{"compound": "KCaCO3F", "space_group": "P-6m2", "system": "(11-20)-oriented surface, 7.7 Å thick layer", "method": "WC", "electron affinity (EA) [eV]": 1.20}
{"compound": "BeCdHgSe3", "space_group": "P3m1", "system": "(11-20)-oriented surface, 6.1 Å thick layer", "method": "LDA", "electron affinity (EA) [eV]": 4.49}
{"compound": "antifluorite potassium sulfide", "system": "(111)-oriented surface, 12.9 Å thick layer", "method": "HSEsol", "calculated E_gap [eV]": 2.91}
{"compound": "Al2NP", "space_group": "P3m1", "system": "(11-20)-oriented surface, 6.9 Å thick layer", "method": "LDA", "electron affinity (EA) [eV]": 3.83}
{"compound": "ordered W0.5Mo0.5O3", "space_group": "P4cc", "method": "GGA-PBEsol", "unit cell dimension a [angstrom]": 5.212, "lattice parameter c [angstrom]": 7.933, "crystal density [g/cm³]": 5.791, "average distance from each atom to its closest neighbor [angstrom]": 1.817, "mean bond length at the W site for 5-fold coordination [angstrom]": 1.875}
{"compound": "chalcopyrite MgSnAs2", "space_group": "I-42d", "system": "Al substituting for Sn, 1 in 8", "method": "GGA-PBE", "unit cell dimension a [angstrom]": 6.111, "lattice parameter c [angstrom]": 12.06, "avg. dopant–NN distance (4 neighbors) [angstrom]": 2.490, "ΔV/V (per-atom volumes) [%]": -1.485}
{"compound": "InTe", "space_group": "R3m", "system": "sheet, 3 layers", "method": "HSE", "calculated E_g^dir [eV]": 1.373, "expt.": "InTe (P63/mmc): band gap 1.8 eV (film, 2 layers, scanning tunnelling spectroscopy)"}
{"compound": "Sn2ZnO3", "space_group": "P21/m", "system": "sheet, 1 layer", "method": "PBE+D3", "ionisation energy [eV]": 5.10}